| Crystal | Space group | Functional | Atomic volume [Å^3/atom] | experiment |
|---|---|---|---|---|
| Eu3InO | Pm-3m | r2SCAN meta-GGA | 26 | - |
| antifluorite sodium telluride | - | r2SCAN meta-GGA | 32 | volume 32.42 Å³/atom (diffraction) |